At the PET-OMat-S (machine-learned potential) level, CoMnB2 (I-4m2) shows a volume of 8 Å^3/atom.
At the PBE level, delafossite RhCuO2 (R-3m) (+3.6% (0001) biaxial strain) shows a strain along the (0001) plane normal of -2.635 %.
At the PBE level, cubic perovskite NbBaO3 (Pm-3m) (-3% (001) biaxial strain) shows a volume of 14 Å^3/atom. When unstrained NbBaO3 (Pm-3m) is measured, the volume is 13.18 Å³/atom (diffraction).
At the LDA level, half-Heusler FeTaSb (F-43m) (-1.5% uniaxial deformation along [110]) (remark: doubtful) shows an effective mass of electrons of 0.33 m₀.
At the PET-MAD-S 1.6 (machine-learned potential) level, AlInN2 (R-3m) shows a formation energy from the elements of -0.6 eV atom⁻¹.
At the SevenNet-0 (machine-learned potential) level, Nb2Zr2HfO10 (R-3m) (-2% (0001) biaxial strain) shows a volume of 11 Å^3/atom.
At the GFN1-xTB (tight binding) level, SiGe (P3m1) (-1.5% uniaxial deformation along [1-100]) shows a volume of 23 Å^3/atom.
According to r²SCAN, Ga2Sc2Mg (P4/mbm) (+1.5% (001) biaxial strain) has a volume of 20 Å^3/atom. Measurements on unstrained Ga2Sc2Mg (P4/mbm) find a volume of 20.07 Å³/atom (293 K, diffraction).
At the PBE level, Ba2TiMoO6 (P4/mmm) (-1.5% biaxial strain in the (001) plane) shows a unit-cell edge length a of 3.965 Å, a cell length c of 8.239 Å, a crystallographic density D_x of 6.595 g cm⁻³, a mean nearest-neighbor separation of 2.158 Å, a shortest center-to-vertex distance in the Mo coordination polyhedron of 1.983 Å and a longest Mo–neighbour distance in the first coordination sphere of 2.081 Å.
According to LDA, AgNaH2O2 (Pma2) has a volume of 9 Å^3/atom.
At the PBE level, BaCaTi2O6 (Imm2) (-3% uniaxial strain along [100]) shows a volume of 12 Å^3/atom.
According to HSE06@PBE, ZrSi3O8 (C2/m) has a theoretical lowest direct band-gap energy E_dir of 5.118 eV.
According to r²SCAN, CuCdO2 (P4/mmm) (in the unit cell of CaCuO2) has an electronic DOS in a window of about ±0.2 eV centered on the Fermi energy of 0.174 states/eV per atom and a ⟨v_F⟩ of 6.639 10⁵ m/s.
At the PET-OMat-S (machine-learned potential) level, AuRbC2N2 (R-3) (-1.6% (0001) biaxial strain) shows an E_strained − E_unstrained of 0.326 meV per atom and an average in-plane stress (tensile positive) of -0.125 GPa.
According to vdW-DF-cx, W3HfC2 (P6_3/mmc) (+1% (0001) biaxial strain) has an electronic DOS in a window of about ±0.4 eV centered on the Fermi energy of 0.751 states/eV per atom, an E_strained − E_unstrained of 3.739 meV per atom and an average in-plane stress (tensile positive) of 3.893 GPa.
At the PBEsol+D3 level, AlIn2N3 (P3m1) (-1% (0001) biaxial strain) shows a theoretical E_g of 0.3 eV.
At the LDA level, NbTa7C2N2 (Pm) (-1.2% (010) biaxial strain) shows an electronic DOS in a window of about ±0.4 eV centered on the Fermi energy of 0.366 states/eV per atom.
At the PBE+D3(BJ) level, InAl2GaN4 (Pmm2) shows a crystallographic density D_x of 4.801 g cm⁻³, a mean nearest-neighbor separation of 1.858 Å, a unit-cell edge length a of 3.269 Å, a cell parameter along the b axis of 5.430 Å, a cell length c of 5.738 Å and an average distance from the In site to its first coordination shell of 2.005 Å.
At the LDA level, Ti4WC5 (R-3m) (-0.8% biaxial strain in the (0001) plane) shows an electronic DOS in a window of about ±0.2 eV centered on the Fermi energy of 0.243 states/eV per atom.
At the PBEsol+D3(BJ) level, anatase titanium(IV) oxide (+1% (001) biaxial strain) shows a volume of 11 Å^3/atom. Experiment gives unstrained TiO2 (I41/amd) a volume of 11.36 Å³/atom (diffraction).
According to PET-OMat-S (machine-learned potential), Ru7Pt (P4/mmm) has an elastic constant C11 of 447.3 GPa, an elastic constant C12 of 125.1 GPa, an elastic constant C13 of 188.5 GPa, an elastic constant C33 of 468.6 GPa and an elastic constant C44 of 112.8 GPa.
At the PET-OMat-S (machine-learned potential) level, lithium niobite (P6_3/mmc) (at 1.5 gigapascals) shows a volume of 10 Å^3/atom. In the lab, LiNbO2 (P63/mmc) at ambient pressure shows a volume of 9.66 Å³/atom (diffraction).
According to LDA, GaInAsBi (P3m1) (+2% (11-20) biaxial strain) has an E_strained − E_unstrained of 6.866 meV per atom and an average in-plane stress (tensile positive) of 1.943 GPa.
At the PBE level, G-phase Co16Hf6Si7 shows a unit-cell edge length a of 11.33 Å. In experiments on it, a = 11.404 Å (Th6Mn23 type (G phase)).
At the PBE+U level, V2GaLiO7 (C2) shows a formation energy from the elements of -2.3 eV atom⁻¹.
According to PBEsol+SOC, tin(IV) oxide (P4_2/nmc) has a theoretical lowest direct band-gap energy E_dir of 1.045 eV. In the lab, SnO2 (P42/mnm) shows a band gap of 3.6 eV (300 K, optical).
According to PBEsol, PtZrS2Se2 (P3m1) (shear strain of +1.5% between the [0001] and [1-100] directions) (remark: doubtful: so small a gap may close between the k-points) has a theoretical E_g of 0.0 eV.
According to PBEsol, CeRuSi (P4/nmm) has a formation energy from the elements of -0.7 eV atom⁻¹.
At the WC level, strontium titanium trioxide (R3m) (remark: doubtful) shows an effective mass of electrons of 0.54 m₀. In experiments on SrTiO3 (phase not stated), the electron mass is 5.1 m_e (7.5e+19 carriers per cm³, 4.2 K, density-of-states, all ellipsoids, n-type hydrogen-reduced, magnetic susceptibility).
According to PET-MAD-S 1.6 (machine-learned potential), MoZrTiSi6 (P2) has a Hill-averaged shear modulus G_H of 122.3 GPa, a Young's modulus (Voigt–Reuss–Hill average) of 289.8 GPa, an isotropic Poisson ratio (VRH) of 0.185, a longitudinal sound speed in the polycrystalline material of 7.838 km/s, a S-wave velocity of the polycrystalline material of 4.873 km/s and an elastic Debye temperature θ_D of 656.4 K.
At the PBEsol level, Sn2InCuAg4 (Pm) (-3% (010) biaxial strain) shows an electronic DOS in a window of about ±0.2 eV centered on the Fermi energy of 0.319 states/eV per atom and an average in-plane stress (tensile positive) of -2.586 GPa.
According to PET-MAD-S 1.6 (machine-learned potential), an ultrathin sheet of GeSc2Te4 has an average in-plane Young's modulus of the sheet of 90.68 N/m.